Calculated properties

compound	space group	system	method	result	lab value
HfZrGeSi3	C2	-	PBEsol	lattice constant a 5.072 Å; lattice constant b 8.646 Å; lattice constant c 5.146 Å; density 7.215 g/cm³; mean distance to the nearest neighbour 2.653 Å; mean distance from Hf to its 10 nearest neighbours 2.822 Å	-
In2CS	R3m	Ga replacing In (Ga_In) (4-fold site), 1 in 26	PBE	lattice constant a 3.841 Å; lattice constant c 20.08 Å; mean distance from the doped site to its nearest neighbour 1.965 Å; change in volume per atom -0.838 %	-
pseudobrookite-type magnesium dititanate	-	-	PBE	lattice constant a 3.755 Å; lattice constant b 9.814 Å; lattice constant c 10.12 Å	a = 3.745, b = 9.728, c = 9.99 Å (diffraction, on the paper's own axes)
cobalt monoaluminide	-	(110)-oriented film, about 8 Å thick	PBEsol	lattice constant a 2.830 Å; lattice constant b 4.002 Å; mean distance to the nearest neighbour 2.412 Å; height between the outermost atoms 6.174 Å	-